Computed values

GFN1-xTB (tight binding) gives CSi2 (I-4m2) an incompressibility of 152 GPa.

r2SCAN+rVV10 gives Al5Co2Ru3 (P2/m) (+1.5% strain applied along the [100] axis) an electronic density of states near the Fermi level (within about 0.2 eV) of 0.552 states/eV per atom.

r2SCAN+D3(BJ) gives B5N8Sb3 (P3m1) a ρ of 4.715 g/cc, a mean NN distance of 1.773 Å, a lattice parameter a of 2.744 Å, a lattice parameter c of 28.70 Å and a Sb-site bond distance averaged over the first neighbor shell of 2.142 Å.

HSE06 hybrid DFT gives an atomically thin sheet of ZrS2 (zirconium(IV) sulfide) a theoretical VBM–CBM gap of 2.08 eV.

r2SCAN meta-GGA predicts that SiSn (P63mc) has a volume per atom of 27.2 Å³ per atom.

DFT (PBE) predicts that Nd2NiP2 (Cmc21) has a formation energy from the elements of -1.20 eV per atom.

DFT-LDA predicts that γ′-tetracobalt nitride (under uniaxial strain of +2.4% in the [111] direction, other dimensions fixed) has an electronic density of states near the Fermi level (within about 0.2 eV) of 1.404 states/eV per atom, a spin polarisation in the vicinity of the Fermi level of -74.67 % and a largest local magnetic moment (spin contribution) of 1.858 μ_B. As measured, Co4N (Pm-3m) has an ordered moment of 1.75 μB (film, for Co, 17 K, polarised neutron reflectivity at 0.5 T).

DFT (PBEsol) predicts that CdSe2Zn (R3m) has a Voigt–Reuss–Hill shear modulus of 20.35 GPa, a Young's modulus (Voigt–Reuss–Hill average) of 54.52 GPa and a relative energy vs. the P-4m2 polymorph of 11.53 meV atom⁻¹.

PET-OMat-S (machine-learned potential) gives WReO6 (P4/mmm) a c44 of 83.89 GPa.

DFT (PBE) predicts that AlNbO4 (P-4m2) (at 12 GPa) (remark: doubtful) has a conduction-band effective mass of 0.71 m0.

DFT (PBE) gives C6Hf3NbTa2 (C2/m) (-2% biaxial strain parallel to (001)) a lattice parameter a of 16.39 Å, a unit-cell parameter b of 3.151 Å, a lattice parameter c of 5.645 Å, a ρ of 12.78 g/cc, a mean NN distance of 2.240 Å and a shortest bond length from Hf to its first coordination sphere of 2.276 Å.

MACE-MPA-0 (machine-learned potential) predicts that MgSSe3Zn3 (Pm) ((001) in-plane biaxial strain of +2%, no out-of-plane cell relaxation) has an energy relative to the unstrained structure of 6.802 meV atom⁻¹ and a mean in-plane stress σ∥ (positive = tensile) of 2.193 GPa.

r2SCAN meta-GGA predicts that Pt3SSe7Ti (Pm) (pressurized to 4 GPa) (remark: doubtful) has an electronic density of states near the Fermi level (within about 0.4 eV) of 0.211 states/eV per atom.

DFT (PBE) gives Ge (germanium) a Voigt–Reuss–Hill shear modulus of 44.07 GPa, a Young's modulus (Voigt–Reuss–Hill average) of 106.0 GPa, a c11 of 104.0 GPa, a c12 of 37.33 GPa, a c44 of 53.13 GPa and a Poisson's ratio from the Hill-averaged bulk and shear moduli of 0.203. In the lab, Ge (Fd-3m) shows a shear modulus of 54.8 GPa, a Young's modulus of 131.6 GPa (isotropic aggregate from single-crystal elastic constants), a C11 of 128.9 GPa (single crystal, 298 K), a C12 of 48 GPa (cubic, single crystal, 298 K), a C44 of 66.8 GPa (single crystal, 293 K, high purity) and a Poisson's ratio of 0.27 (diamond, 300 K).

DFT (PBE) gives an atomically thin sheet of SSeW (remark: doubtful) an electron affinity (EA) of 4.06 eV.

r2SCAN meta-GGA predicts that As6BGaIn4 (Cm) has a formation energy from the elements of -0.20 eV per atom.

DFT (PBE) predicts that antiperovskite AlNSc3 (fixed Sc3InN cell) has an incompressibility of 94 GPa.

r2SCAN+D3(BJ) predicts that WMoS2Se2 (Pm) (+3% biaxial strain in the (001) plane) has a volume per atom of 20.0 Å³ per atom.

DFT (PBEsol) predicts that PSbSr (P4/nmm) (+0.8% biaxial strain parallel to (001)) has an energy relative to the unstrained structure of 1.419 meV atom⁻¹ and a mean in-plane stress σ∥ (positive = tensile) of 1.008 GPa.

WC gives HfO8SnTi2 (Imm2) an orientationally averaged effective hole mass (harmonic average) of 1.944 m0.

DFT (PBEsol) predicts that an atomically thin sheet of ClINi (in-plane εxx = εyy = +1.2%) (remark: doubtful) has an electron affinity (EA) of 4.79 eV.

MACE-MPA-0 (machine-learned potential) predicts that TmSb (thulium antimonide) (P63/mmc) has a total energy with respect to the NaCl-type structure of 61.76 meV atom⁻¹.

PBE+D3(BJ) gives CdI6Pb2 (P3m1) a formation energy from the elements of -0.91 eV per atom.

DFT-LDA predicts that FeB-type NiY has an electronic density of states near the Fermi level (within about 0.2 eV) of 0.754 states/eV per atom.

DFT-LDA predicts that cubic perovskite AlBiO3 (Pm-3m) (remark: doubtful) has an orientationally averaged effective hole mass (harmonic average) of 1.183 m0.

EAM (force field) predicts that Ti3Al (trititanium aluminide) (P63/mmc) ((0001) in-plane biaxial strain of -2.25%, no out-of-plane cell relaxation) has an energy relative to the unstrained structure of 16.92 meV atom⁻¹ and a mean in-plane stress σ∥ (positive = tensile) of -7.450 GPa.

WC gives D03 LaMg3 a formation energy from the elements of -0.13 eV per atom. Experimentally, it has a formation enthalpy of -53.6 kJ/mol.

PBE+U predicts that NbO8Ti2V (Cm) (+2% biaxial strain parallel to (001)) has a largest local magnetic moment (spin contribution) of 1.189 μ_B.

revTPSS gives Al2IrRh (P4/mmm) (+2% biaxial strain parallel to (001)) an electronic density of states near the Fermi level (within about 0.2 eV) of 0.312 states/eV per atom, a Fermi-surface average of vF of 4.083 10⁵ m/s, an energy relative to the unstrained structure of 12.70 meV atom⁻¹ and a mean in-plane stress σ∥ (positive = tensile) of 7.552 GPa.

r2SCAN meta-GGA gives HfO2 (P42/nmc) (remark: doubtful: it includes the strain energy of another functional's geometry) a formation energy from the elements of -3.88 eV per atom. When HfO2 (phase not stated) is measured, the formation enthalpy is -3.94 eV/atom (298 K).

HSE06@PBE gives Al2Ga3InN6 (Cm) (-1% strain applied along the [010] axis) a theoretical VBM–CBM gap of 2.96 eV.

DFT (PBE) predicts that CNRuW (Pmm2) has a ρ of 12.61 g/cc, a mean NN distance of 2.159 Å, a lattice parameter a of 2.836 Å, a unit-cell parameter b of 2.951 Å, a lattice parameter c of 4.894 Å and an average distance from the Ru site to its 6 nearest neighbors of 2.200 Å.